Calculated properties

compound  symmetry  case  measured  functional  remark  cell volume per atom [Å³ per atom]
monoclinic Co3PdNi2  P2/m, No. 10  -  -  r2SCAN  -  11.5
monoclinic BaSrCa2Zn4Sn4  C2/m, No. 12  -  -  r2SCAN  -  27.3
Ta5Mo  Cmmm  at 4 GPa  -  r2SCAN  -  17.3
triclinic C28H14F2N4  P-1, No. 2  -  -  rVV10  -  10.6
monoclinic KLiZn3O4  Cm, No. 8  under biaxial strain of +1.5% in the (001) plane  -  PBEsol  -  12.4
Co  I4/mmm  -  Co (Fm-3m): volume = 11.13 Å³/atom (291 K, diffraction)  EAM (force field)  doubtful  11.1
orthorhombic Ba3SrAu2O  Cmmm, No. 65  -  -  MACE-MPA-0 (machine-learned potential)  -  34.0
Nb4Mo3Ru  Pmmm  -  -  PET-OMat-S (machine-learned potential)  -  16.7